First-principles data

Calculations on N6Nb4VZr (P3m1) (at 4 GPa) with PET-OMat-S (machine-learned potential) yield an average volume per atom of 10.7 Å³ per atom.
Calculations on CoLi3Ni4O8 (C2/m) with PBE+U yield an average volume per atom of 8.7 Å³ per atom.
Calculations on cubic BaO3Ti (Pm-3m) (+4.5% uniaxial strain along [001]) with PBEsol yield an average volume per atom of 12.9 Å³ per atom. As measured, unstrained BaO3Ti (Pm-3m) has a volume of 12.87 Å³/atom (diffraction).
With PBE, we obtain for NbO8TaV2 (Pm) an average volume per atom of 11.3 Å³ per atom.
With PBE, we obtain for C6Si5Ta (P3m1) an average volume per atom of 11.1 Å³ per atom.
Calculations on F2Sn (P41212) (+1.6% uniaxial strain along [100]) with PBE (remark: doubtful) yield an average volume per atom of 20.1 Å³ per atom. In experiments on unstrained F2Sn (P212121), the volume is 18.11 Å³/atom (diffraction).
Calculations on B2 RuV (Pm-3m) with CHGNet 0.3.0 (machine-learned potential) yield an average volume per atom of 13.7 Å³ per atom. When RuV (Pm-3m) is measured, the volume is 13.37 Å³/atom (diffraction).
With PBEsol, we obtain for H2Na2OTe (Pm) (-2% uniaxial strain along [010]) an average volume per atom of 17.5 Å³ per atom.
With GFN1-xTB (tight binding), we obtain for Co2Ni3Si10 (C2/m) (+2% biaxial strain in the (001) plane) an average volume per atom of 14.5 Å³ per atom.
With r2SCAN+D3(BJ), we obtain for F2LuSe2Y (R-3m) (-1.6% biaxial strain in the (0001) plane) an average volume per atom of 19.8 Å³ per atom.
Calculations on CsRbI8 (Pc) with PBE yield an average volume per atom of 52.0 Å³ per atom.
Calculations on wurtzite BP (+0.5% biaxial strain in the (0001) plane) with r2SCAN yield an average volume per atom of 11.8 Å³ per atom. When unstrained BP (F-43m) is measured, the volume is 11.68 Å³/atom (diffraction).
With PBEsol, we obtain for BaO2Sr (P4/mmm) an average volume per atom of 19.2 Å³ per atom.
With SevenNet-l3i5 (machine-learned potential), we obtain for brookite O2Ti (-1.5% uniaxial strain along [010]) an average volume per atom of 11.0 Å³ per atom. In the lab, unstrained O2Ti (Pbca) shows a volume of 10.72 Å³/atom (diffraction).
With PET-OMat-S (machine-learned potential), we obtain for Ti3W (P2/m) an average volume per atom of 16.7 Å³ per atom.
With PBE+D3(BJ), we obtain for WMoS2Se2 (P-6m2) (+1.5% biaxial strain in the (0001) plane) an average volume per atom of 19.0 Å³ per atom.
With PBE, we obtain for HoDy4Ni2Bi (I4/mcm) an average volume per atom of 24.9 Å³ per atom.
With PET-OMAD-S (machine-learned potential), we obtain for Li2TaNbO6 (R3) (+0.75% biaxial strain in the (11-20) plane) an average volume per atom of 10.6 Å³ per atom.
With LDA, we obtain for Se2Ta (R-3m) an average volume per atom of 20.8 Å³ per atom. When Se2Ta (P63/mmc) is measured, the volume is 21.67 Å³/atom (diffraction).
Calculations on NbReS2Te2 (Pmn21) (+2.4% biaxial strain in the (001) plane) with r2SCAN+D3(BJ) yield an average volume per atom of 22.7 Å³ per atom.
Calculations on S4TiZr (P-3m1) with r2SCAN+D3(BJ) yield an average volume per atom of 20.9 Å³ per atom.
Calculations on TiNb2TaO8 (Pm) (+3.6% biaxial strain in the (010) plane) with SevenNet-0 (machine-learned potential) yield an average volume per atom of 12.4 Å³ per atom.
Calculations on AlN (F-43m) with PET-MAD-S 1.6 (machine-learned potential) yield an average volume per atom of 10.4 Å³ per atom. In the lab, AlN (P63mc) shows a volume of 10.43 Å³/atom (diffraction).
Calculations on Sc2Se5Sn2 (Cm) with r2SCAN yield an average volume per atom of 26.2 Å³ per atom.